Calculated properties

## orthorhombic Zr3Ni (Cmcm, no. 63)
r2SCAN results
D_calc: 6.93 g/cm³
energy relative to the most stable decomposition products: 5 meV per atom
cohesion energy: 5.65 eV/atom
DOS(EF): 1.11 per eV per atom

## SrO (P63/mmc)
optB86b-vdW results
E_form: -2.9 eV/atom
measured: SrO (Fm-3m): formation enthalpy -591.3 kJ/mol (298 K)

## MnFe2B4 (Immm)
r2SCAN results
largest atom-resolved magnetic moment: 2.41 Bohr magnetons
saturation magnetization: 0.00 T
abs((N_↑ − N_↓)/(N_↑ + N_↓)) at EF: 0.0 %
min(E_non-FM) − EFM: -34 meV per magnetic atom

## rhombohedral ZrNbC2 (R-3m, no. 166)
r2SCAN results
cell volume per atom: 12 Å³ per atom

## orthorhombic LaThB2N2 (Amm2, no. 38)
r2SCAN results
electrical resistivity due to phonon scattering at room temperature in the direction of highest conductivity, calculated with r²SCAN: 8.20 μΩ-cm
resistivity anisotropy ρ_max/ρ_min (r2SCAN): 13.17
ρph(77 K) from Ziman's formula with r2SCAN: 0.95 μΩ-cm
phonon-limited TCR at room temperature: 0.48 % per K
Drude relaxation time at room temperature (r2SCAN): 16.3 fs
ħω_p (r²SCAN): 4.66 eV

## tetragonal Tc2RuSi2 (I4/mmm, no. 139)
r2SCAN results
E_form: -0.5 eV/atom

## orthorhombic LiMgGa (Pnma, no. 62), wavelength: 350, thickness: 10
PBEsol, from the optical spectrum results
free-carrier plasma energy: 4.69 eV

## C16 Zr2Ni (I4/mcm, no. 140)
r²SCAN, for the best-conducting or the mean polarisation results
ħω_p of the lowest plasmon (most conductive polarisation or polarisation average): 16.88 eV

## hexagonal BaAu2H (P-6m2, no. 187)
r2SCAN results
cell volume per atom: 22 Å³ per atom

## HgTh2N2 (I4/mmm)
r2SCAN results
D_calc: 10.59 g/cm³
energy relative to the most stable decomposition products: -34 meV per atom
cohesion energy: 5.90 eV/atom
DOS(EF): 0.32 per eV per atom

## orthorhombic BiSeCl (Pnma, no. 62)
r²SCAN+rVV10 results
D_calc: 6.74 g/cm³
energy relative to the most stable decomposition products: -34 meV per atom
cohesion energy: 3.01 eV/atom

## cubic ThRuBi (F-43m, no. 216)
PBEsol results
net magnetic moment μ: 0.0 μB/atom

## trigonal InTe2 (P-3m1, no. 164)
r²SCAN+rVV10 results
E_form: -0.2 eV/atom

## orthorhombic Li7BaZn (Pmm2, no. 25)
PBEsol results
net magnetic moment μ: 0.0 μB/atom

## orthorhombic SrAuIn2 (Cmcm, no. 63)
phonons alone in r²SCAN, at 300 K results
electron λ_mfp (300 K, r2SCAN): 11.3 nm

## orthorhombic HfTi2N (Cmmm, no. 65)
r2SCAN results
cell volume per atom: 15 Å³ per atom

## hexagonal BiTaSe2 (P-6m2, no. 187)
r²SCAN+rVV10 results
total solar absorptance of a smooth, flat surface: 46 %
localized surface plasmon resonance quality factor −ε1/ε2 at 633 nm: 0.00
optical reflectance for 633 nm light: 38 %

## hexagonal SrHg3 (P63/mmc, no. 194)
r2SCAN results
D_calc: 10.51 g/cm³
energy relative to the most stable decomposition products: -16 meV per atom
cohesion energy: 1.26 eV/atom
DOS(EF): 0.52 per eV per atom

## cubic Ho3InAs4 (Pm-3m, no. 221)
r2SCAN results
D_calc: 7.82 g/cm³
energy relative to the most stable decomposition products: 127 meV per atom
DOS(EF): 0.19 per eV per atom

## GaAlCl6 (P312)
a fit to the RPA's screening (on r²SCAN's bands) results
range-separation parameter μ: 1.31 Å⁻¹

## monoclinic Bi2O3 (C2/m, no. 12)
r2SCAN results
E_form: -1.2 eV/atom
measured: Bi2O3 (P21/c): formation enthalpy -577 kJ/mol (298 K)

## monoclinic Sr(N3)Cl (P21/m, no. 11)
r²SCAN+rVV10 results
remark: without LO-TO splitting
highest phonon wavenumber at q = 0 (without LO–TO splitting): 2162 1/cm

## PrThB4C4 (P4/m)
PBEsol results
αK_T (PBEsol, 300 K): 2.62 MPa/K
magnitude of the average linear CTE at room temperature from PBEsol: 5.0 ×10⁻⁶ K⁻¹

## rhombohedral YF3 (R-3c, no. 167)
r²SCAN+rVV10 results
cell volume per atom: 12 Å³ per atom
measured: YF3 (Pnma): volume 11.95 Å³/atom (diffraction)